Computed values

hybrid DFT (HSE06) predicts that Be9(SeO5)(SeO4)8 in P1 has a net magnetic moment of 0.00 μB/atom. DFT (r2SCAN) predicts that CeCo2Si2 in I4/mmm has a net magnetic moment of 0.09 μB/atom. DFT (r2SCAN) gives BaAl2O4 in R-3m a net magnetic moment of 0.00 μB/atom. vdW-DF-cx predicts that BiS2 in C2/m has an exfoliation energy of 32.7 meV/Å². DFT (r2SCAN) gives Ti3Si2N6 in R-3m a shear modulus of 91 GPa and a Young's modulus of 218 GPa. r2SCAN+rVV10 predicts that Li8Cd4InSn2SbTe16 in P-4m2 has a density of 4.85 g/cm³, an energy above competing phases of 41 meV/atom and a cohesive energy of 2.83 eV/atom. DFT (r2SCAN) predicts that a (110) slab of Zr2AlSi in Amm2 has a surface energy of 1.82 J/m2. DFT (r2SCAN) gives KAlSi in P63/mmc a net magnetic moment of 0.00 μB/atom. DFT (r2SCAN) gives Ni2Ga2Ge in P-3m1 a net magnetic moment of 0.00 μB/atom. hybrid DFT (HSE06) predicts that Na5TaWSe8 in P-4 has a calculated least direct gap of 1.81 eV. HSE06, with the vacuum from r2SCAN+rVV10 predicts that a (010) slab of VO(AsO4)·2H2O in Pc has an electron affinity by HSE06 at the most stable face of 5.34 eV. DFT (r2SCAN) predicts that the (01-13) surface of Al5Cr2V5O18 in P-3 (remark: may be polar) has a surface energy of 1.71 J/m2. an estimate of Ce³⁺'s light (PBEsol ΔSCF and a learned potential's force constants) predicts that KGd(CO3)2 in C2/c (remark: in a strongly distorted host) has an estimated Stokes shift of Ce³⁺ of 0.29 eV and an estimated width of each of Ce³⁺'s two emission bands at 300 K of 227 meV. DFT (r2SCAN) gives VZn in Cmme (no spin) a volume of 13.5 Å³/atom. r2SCAN+U, scaled to measurement predicts that Ca3Zn2Ta2SiO12 in I41/acd has an energy of Mn²⁺'s emission from r2SCAN+U of 2.00 eV. DFT (r2SCAN) predicts that Ta3Au2C2 in R-3m has a formation energy of -0.50 eV/atom. DFT (r2SCAN) gives PbY7N7 in P4/mmm a mean surface energy of the equilibrium shape of 0.56 J/m², a share of the equilibrium shape on its main form of face of 64 %, a flatness of the equilibrium shape of 3.74, an elongation of the equilibrium shape of 1, a sphericity of the equilibrium shape of 0.66 and a formation energy of a 5 nm particle of -1.658 eV per atom. DFT (r2SCAN) predicts that Ni8OSe15 in P1 has a volume of 18.2 Å³/atom. r2SCAN+rVV10 predicts that NaInTe2 in Ibam has a formation energy of -0.73 eV/atom. DFT (r2SCAN) predicts that CaAl2O4 in R-3m has a formation energy of -3.13 eV/atom. Experiment gives CaAl2O4 (P21/c) a formation enthalpy of -2326.3 kJ/mol (298.15 K). r2SCAN+rVV10 gives LiSbO3 in Pnna a formation energy of -1.91 eV/atom. r2SCAN+rVV10, against HSE06's band edges predicts that a H interstitial defect (H_i) in Sc3TiRh4SbTe3 in P-43m has a defect's donor level, below the conduction-band bottom of 0.67 eV, a defect's acceptor level, above the valence-band top of 0.55 eV, a defect's deepest level, from the nearer band edge of 0.55 eV and a formation energy of interstitial H⁺ at the valence-band top of 1.36 eV. DFT-PBEsol predicts that NaTi3Ru2IrAlBi in I-4m2 has a shear modulus of 48 GPa and a Young's modulus of 120 GPa. DFT-PBEsol gives Sc2MoSi2 in P4/mbm a volume of 16.7 Å³/atom. hybrid DFT (HSE06) gives Cd2(OH)2ClF in Pmc21 a calculated least direct gap of 4.12 eV. DD-r2SCANH predicts that Li2Cr2O7 in C2/c has an excess of the least direct gap over the band gap by DD-r2SCANH of 0.09 eV. DFT (r2SCAN) predicts that the (01-15) surface of EuZr3C2N2 in R-3m has a work function of 3.25 eV. r2SCANh gives La8Ti7IrNb7WO48 in P1 a calculated band gap with spin-orbit coupling of 1.58 eV and an energy above competing phases of 13 meV/atom. r2SCAN+rVV10 predicts that Ra4Bi3 in I-43d has a volume of 46.2 Å³/atom. r2SCAN+rVV10, without spin-orbit coupling, averaged at 300 K, over all directions predicts that Ga2S3 in P63cm has a mean hole mass of 1.69 mₑ. HSE06+D3 predicts that MgAl2Si2As2 in R-3m has a calculated band gap of 0.44 eV. hybrid DFT (HSE06) predicts that Ti2SnO6 in Fddd has a calculated band gap of 4.28 eV.